Simulation summary

ordered VOBr0.5Cl0.5 in Pmm2 by r²SCAN+U+rVV10 => volume 17.2 Å³ per atom
PtCu2Cl6 in R-3 by r²SCAN+rVV10 => volume 20.9 Å³ per atom
Ca2PtGa in R3m by r²SCAN+rVV10 => volume 28.5 Å³ per atom
Sn2PoSe6 in C2/m by r²SCAN+rVV10 => volume 27.6 Å³ per atom
α-Cu2P2O7 by DFT-r2SCAN => volume 11.2 Å³ per atom [lab value: volume 10.97 Å³/atom (diffraction)]
Lu2Ti1.8Sn0.2O7 in Fd-3m, configurationally random alloy by DFT-r2SCAN (remark: The cell didn't keep the structure that is given, since the atoms of one kind of site moved 0.20 Å together, so its values are those of a distorted form) => volume 11.6 Å³ per atom
Cr2CuO4 in I41/amd by r²SCAN+U => volume 10.2 Å³ per atom [lab value: volume 10.10 Å³/atom (293 K, diffraction)]
Sr2FeO3F in P4/nmm by r²SCAN+U => volume 14.0 Å³ per atom [lab value: volume 14.05 Å³/atom (293 K, diffraction)]
Sc5HfN5 in C2/m by DFT-r2SCAN => volume 12.5 Å³ per atom
Ba3VNbO8 in R-3m, configurationally random alloy by DFT-r2SCAN => volume 16.6 Å³ per atom
Mo0.5V0.5B in Cmcm, random alloy by DFT-r2SCAN => volume 9.7 Å³ per atom
ZrTeSe in P-3m1, random alloy by r²SCAN+rVV10 => volume 28.8 Å³ per atom